Calculated properties

Experiment gives BaBiO3 (C2/m) a volume of 16.42 Å³/atom (diffraction). When monoclinic barium bismuthate in C2/m, no. 12 is calculated with DFT (PBEsol), the volume is 16.4 Å³ per atom.